Computed values

hexagonal Ti3C2Si (#194), -1.5% (0001) biaxial strain by DFT (PBE) => volume 11.8 Å³/atom; vs experiment: unstrained Ti3C2Si (P63/mmc): volume 12.06 Å³/atom (diffraction)
WC-type NbN by PET-MAD-S 1.6 (machine-learned potential) => volume 11.0 Å³/atom; vs experiment: volume 10.44 Å³/atom (diffraction)
AuBiH4 (Cmmm) by DFT-LDA => volume 12.4 Å³/atom
monoclinic KO3Cl (P21/m) by SevenNet-l3i5 (machine-learned potential) => volume 18.7 Å³/atom; vs experiment: volume 17.05 Å³/atom (diffraction)
cubic LaZn (#221) by DFT (PBEsol) => volume 25.1 Å³/atom; vs experiment: volume 26.37 Å³/atom (diffraction)
CdI2-type HfS2 by DFT-LDA => volume 20.6 Å³/atom
orthorhombic Fe3CoPdNi7 (#25), -0.75% (001) biaxial strain by PET-OMat-S (machine-learned potential) => volume 11.3 Å³/atom
monoclinic Al3NPSb (#8), uniaxial [100] strain of +1.5% by DFT-LDA => volume 18.2 Å³/atom
rhombohedral ordered In0.75Al0.25N (#160), -1% (10-10) biaxial strain by DFT (PBEsol) => volume 14.1 Å³/atom
B1 PbS, -1.5% (001) biaxial strain by PET-OMat-S (machine-learned potential) => volume 26.3 Å³/atom; vs experiment: unstrained PbS (Fm-3m): volume 25.91 Å³/atom (150 K, diffraction)
CrFeO3 (R-3), -2.4% uniaxial strain along [0001] by DFT (PBE) => volume 9.9 Å³/atom
NiCu3 (Pmmm) by PET-OMat-S (machine-learned potential) => volume 11.5 Å³/atom
monoclinic CuSbTe2O8 (#6) by DFT (PBEsol) => volume 16.2 Å³/atom
hexagonal ordered In0.5Ga0.5O (#194) by PET-MAD-S 1.6+D3(BJ) (machine-learned potential) => volume 12.5 Å³/atom
rhombohedral TiSn3S8 (#166), uniaxial [11-20] strain of +1% by DFT-LDA => volume 21.5 Å³/atom
tetragonal RbCuMnN2 (#115), at a pressure of 6 GPa by DFT (PBE) => volume 15.4 Å³/atom